Computed values

Crystal & Space group & Functional & Result & expt. \\
\hline
Ni7Ga2O10 & P21/m & r²SCAN+U & modulus of rigidity 102 GPa; Young's modulus E 262 GPa & - \\
orthorhombic LuFeO$_3$ & Pnma, no. 62 & DFT-r2SCAN & formation energy per atom -2.8 eV atom⁻¹ & - \\
Tl$_3$SbTeS$_2$ & Cm, no. 8 & DFT-HSE06 & computed E$_g$^dir 1.46 eV; computed fundamental gap including spin–orbit effects 0.89 eV & - \\
CdCoO$_2$ & R$\bar{3}$m, no. 166 & DFT-r2SCAN & formation energy per atom -1.1 eV atom⁻¹ & - \\
Ta$_{33}$Ni$_7$Si$_8$ & I422, no. 97 & DFT-r2SCAN & computed band gap E$_g$ 0.0 eV & - \\
TlMgF$_3$ & Fd$\bar{3}$m, no. 227 & r²SCAN+rVV10 & formation energy per atom -3.1 eV atom⁻¹ & - \\
Pt$_2$Bi$_3$ & R$\bar{3}$, no. 148 & DFT-r2SCAN & bulk modulus B 69 GPa & - \\
Sc$_2$Ru & I4/mmm, no. 139 & DFT-r2SCAN & mass density 5.33 g/cm^3; energy above the convex hull of competing phases -15 meV/atom; cohesive energy per atom 5.29 eV atom⁻¹; DOS at the Fermi level 0.12 per eV per atom & - \\
SrCuSF & P4/nmm, no. 129 & DFT-r2SCAN & volume per atom 17 Å³ per atom & volume = 16.94 Å³/atom (diffraction) \\
Mn$_2$Co$_4$AlAs & I4$_1$/amd, no. 141 & DFT-r2SCAN & volume per atom 12 Å³ per atom & - \\
RuTeSe & P213 & r²SCAN+rVV10 & modulus of rigidity 93 GPa; Young's modulus E 226 GPa & - \\
Ba3VSe5 & P63/mcm & DFT-HSE06 & computed band gap E$_g$ 0.5 eV & - \\